DFT results

We ran PBEsol on orthorhombic zinc silicon nitride (Pna21) (-0.75% uniaxial deformation along [100]) and found that its energy relative to the unstrained structure is 0.593 meV atom⁻¹ and its uniaxial stress (+ tensile, − compressive) is -2.345 GPa.
We ran rigid-ion Morse (force field) on TiO2 (titanium(IV) oxide) (P6222) (remark: without LO-TO splitting) and found that its highest optical phonon frequency at Γ is 951 cm^-1. In experiments on TiO2 (rutile, P42/mnm), the highest zone-centre phonon is 826 cm⁻¹ (B2g, highest Raman-active mode).
We ran WC on wurtzite CdS (P63mc) and found that its mean atomic volume is 24.7 Å3/atom. Measurements on it find a volume of 25.12 Å³/atom (diffraction).
When PdNiGe (P3m1) is calculated with PBE, the density of states within about 0.2 eV of the Fermi energy is 0.497 states/eV per atom.